{"formula": "Ga2YSb", "sg": "P4/mmm, tetragonal", "case": "neutral Y vacancy (V_{Y}), 32 atoms per supercell, pure elements as reference", "xc": "LDA", "remark": "doubtful: it includes the strain energy of another functional's geometry", "formation energy [eV]": 2.94}
{"formula": "Sc3Cu2Zn3", "sg": "P-62m", "case": "neutral He interstitial, 24-atom cell, from the pure elements", "xc": "r²SCAN+D3(BJ)-ATM", "formation energy [eV]": 1.52}
{"formula": "Ba4As2O", "sg": "I4mm, tetragonal", "case": "(100) slab, slab thickness = 5.1 Å", "xc": "N12-SX", "ionization potential [eV]": 2.15}
{"formula": "Al7P4Sb3", "sg": "R3, rhombohedral", "case": "neutral Sb vacancy (V_{Sb}), 42 atoms per supercell, pure elements as reference", "xc": "MS-B86bl", "remark": "doubtful: it includes the strain energy of another functional's geometry", "formation energy [eV]": 3.40}
{"formula": "Ir7Ta", "sg": "Fm-3m, cubic", "case": "neutral Ta on the Ir site (Ta_{Ir}) (next to 12 Ir), supercell of 32 atoms", "xc": "HSE", "density of states within about 0.4 eV of the Fermi energy [states/eV per atom]": 0.549}
{"formula": "Mo4W3Nb4", "case": "slab cut parallel to the (110) plane, ≈9-Å-thick layer with the outermost W substituted by Ta, indices in the ordered crystal's lattice basis", "xc": "GGA-PBEsol", "density of states within about 0.2 eV of the Fermi energy [states/eV per atom]": 0.795}
{"formula": "Ni2B", "sg": "I4/mcm, tetragonal", "case": "Be substitutional on Ni (Be_{Ni}), 1 out of 16", "xc": "HSE", "density of states within about 0.4 eV of the Fermi energy [states/eV per atom]": 0.354}
{"formula": "AgMgF4", "sg": "P21/c, monoclinic", "case": "neutral Mg on the Ag site (Mg_{Ag}), supercell of 24 atoms", "xc": "HSE12", "density of states within about 0.4 eV of the Fermi energy [states/eV per atom]": 0.154}
{"formula": "Al2GaLa2Si3", "sg": "Pm, monoclinic", "xc": "HSE12s", "remark": "doubtful", "ΔH_mix relative to La2GaAl5 (Amm2) and La2GaSi5 (Amm2) [meV atom⁻¹]": -25.09}
{"formula": "ScY2N3", "sg": "Immm, orthorhombic", "case": "(010) slab, slab thickness = 9.5 Å", "xc": "LDA", "ionization potential [eV]": 3.56}
{"formula": "Sn4SiGe3", "sg": "P3m1, trigonal", "xc": "HSE", "remark": "doubtful: it includes the strain energy of another functional's geometry", "enthalpy of formation [eV/atom]": 0.06}
{"formula": "In6N2P3As", "sg": "Cm, monoclinic", "case": "Si substitutional on As (Si_{As}), 1 out of 4", "xc": "PET-OMat-S+D3(BJ) (machine-learned potential)", "ΔE_sub [eV]": 1.54}
{"formula": "MgIn2SeSTe2", "sg": "P1", "xc": "PET-OMat-S (machine-learned potential)", "Voigt–Reuss–Hill shear modulus [GPa]": 14.09, "VRH Young's modulus [GPa]": 35.55, "highest Γ-point phonon frequency of the simulation cell [1/cm]": 301.8, "ΔH_mix relative to MgIn2Se2Te2 (C2) and MgIn2S2Te2 (C2) [meV atom⁻¹]": 0.148, "polycrystalline Poisson's ratio ν (Hill average)": 0.262, "polycrystalline P-wave velocity [km/s]": 3.103}
{"formula": "delta-Ni2Al3", "sg": "P-3m1, trigonal", "case": "Pb substitutional on Ni (Pb_{Ni}), 1 out of 12", "xc": "LDA", "density of states within about 0.4 eV of the Fermi energy [states/eV per atom]": 0.229}
{"formula": "ScAlO3", "case": "(010) film, about 8 Å thick (on the ordered crystal's own axes), with Y for the outermost Sc", "xc": "HSE", "calculated lowest direct bandgap [eV]": 4.654}
{"formula": "MgAgSb", "sg": "I-4c2", "case": "Au substituting for Ag (9-fold site), 1 in 8", "xc": "AM05", "remark": "doubtful: it includes the strain energy of another functional's geometry", "ΔE_sub [eV]": -0.42}
{"formula": "CrWB", "sg": "Immm, orthorhombic", "case": "neutral W on the Cr site (W_{Cr}), 30 atoms per supercell, pure elements as reference", "xc": "PET-OMat-S (machine-learned potential)", "formation energy [eV]": 1.04}
{"formula": "TiCa2O4", "sg": "Fddd, orthorhombic", "case": "neutral Ca vacancy (V_{Ca}), supercell of 28 atoms", "xc": "DD-PBE0", "remark": "doubtful: the run may have ended in a false, metastable or unconverged electronic or spin state", "calculated largest eigenvalue gap in the neighborhood of the Fermi level [eV]": 4.266, "calculated E_gap (HOMO-LUMO) [eV]": 0.000, "largest single-site spin moment (m_max) [μB]": 0.456}
{"formula": "Al4Mo11Nb", "sg": "Amm2, orthorhombic", "case": "Ga substitutional on Al (Ga_{Al}) (next to 11 Mo and 1 Nb), 1 out of 8", "xc": "BEEF-vdW", "remark": "doubtful: it includes the strain energy of another functional's geometry", "ΔE_sub [eV]": 0.32}
{"formula": "Sc4Sr2SO7", "sg": "C2/m, monoclinic", "xc": "r²SCAN", "enthalpy of formation [eV/atom]": -3.45}
{"formula": "AlPd", "case": "slab cut parallel to the (110) plane, thickness ~10 Å, Ga replacing the outermost Al atoms", "xc": "GGA-PBEsol", "E_vac − EF [eV]": 4.71}
{"formula": "AlCuTi", "sg": "Imma, orthorhombic", "case": "Ga substitutional on Al (Ga_{Al}), 1 out of 12", "xc": "GGA-PBEsol", "remark": "doubtful: it relaxed to a cell whose proportions differ from the given one's by over 8%", "ΔE_sub [eV]": -0.09}
{"formula": "Ag2Ti", "sg": "P6/mmm, hexagonal", "xc": "PET-OMAD-S (machine-learned potential)", "K0 [GPa]": 119}
{"formula": "Al4GaBP6", "sg": "P1, triclinic", "case": "Pb substitutional on Al (Pb_{Al}) (site 2 of 4), 1 out of 8", "xc": "r²SCAN+D3(BJ)", "remark": "doubtful: it includes the strain energy of another functional's geometry", "ΔE_sub [eV]": 2.64}
{"formula": "Zr6AlAs2", "sg": "P-62m", "xc": "r²SCAN", "atomic volume [Å^3/atom]": 20.4}
{"formula": "ZrCuTlSe3", "sg": "Cmcm, orthorhombic", "case": "(110) slab, slab thickness = 11.0 Å", "xc": "HSE", "calculated electronic band gap [eV]": 1.59}
{"formula": "Pd8Mn", "sg": "I4/mmm, tetragonal", "xc": "GGA-PBEsol", "density of states within about 0.4 eV of the Fermi energy [states/eV per atom]": 1.272, "spin polarisation in the vicinity of the Fermi level [%]": 13.97, "largest single-site spin moment (m_max) [μB]": 3.879}
{"formula": "YGe", "sg": "Pnma, orthorhombic", "case": "(100) slab, slab thickness = 15.8 Å", "xc": "r²SCAN+rVV10", "E_vac − EF [eV]": 2.51}
{"formula": "sphalerite ZnTe", "case": "(110) slab, slab thickness = 8.6 Å", "xc": "GGA-PBEsol", "ionization potential [eV]": 5.17, "observed": "ionisation energy 5.75 eV ((110) face)"}
{"formula": "NiCo", "sg": "P-6m2, hexagonal", "xc": "LDA", "density of states within about 0.4 eV of the Fermi energy [states/eV per atom]": 1.163, "spin polarisation in the vicinity of the Fermi level [%]": -64.93, "largest single-site spin moment (m_max) [μB]": 1.618, "orbital moment m_orb of the most strongly magnetic element [μB]": 0.074, "observed": "NiCo (Fm-3m): ordered moment 1.8 μB (for Co, neutron diffraction)"}
{"formula": "Mo8Ti2Ge3Si3", "sg": "P1, triclinic", "case": "neutral Ge vacancy (V_{Ge}) (next to 2 Ge and 8 Mo), supercell of 32 atoms", "xc": "r²SCAN", "mean outward relaxation of the nearest neighbours around the defect [Å]": -0.046, "max. displacement of host atoms [Å]": 0.225}
{"formula": "PdTa5", "sg": "P-1, triclinic", "xc": "rVV10", "density of states within about 0.4 eV of the Fermi energy [states/eV per atom]": 0.780}